| formula | space group | theory | remark | theoretical direct band gap [eV] | expt. |
|---|---|---|---|---|---|
| P<sub>2</sub>Ra<sub>2</sub>Zn | Ibam | hybrid DFT (HSE06) | - | 1.45 | - |
| Cu<sub>4</sub>Se<sub>4</sub>Ti | P-43m | hybrid DFT (HSE06) | - | 2.28 | smallest direct gap 1.35 eV (cubic, Cu-disordered, powder, UV-Vis spectrophotometry) |
| BiS<sub>3</sub>Tm | R-3 | hybrid DFT (HSE06) | 4f levels left out | 2.68 | - |
| MgMo<sub>3</sub>S<sub>4</sub> | P-1 | hybrid DFT (HSE06) | - | 2.00 | - |
| F<sub>6</sub>K<sub>2</sub>LiY | Fm-3m | hybrid DFT (HSE06) | - | 9.10 | - |
| LuTeCl | C2/m | vdW-DF-cx | - | 1.50 | - |
| As<sub>2</sub>O<sub>6</sub>Pb | P-31m | hybrid DFT (HSE06) | - | 4.22 | - |
| ordered Mg<sub>0.5</sub>Zn<sub>0.5</sub>O | P3m1 | DFT (r2SCAN) | - | 2.31 | Mg0.5Zn0.5O (alloy, P63mc): band gap 4.5 eV (film) |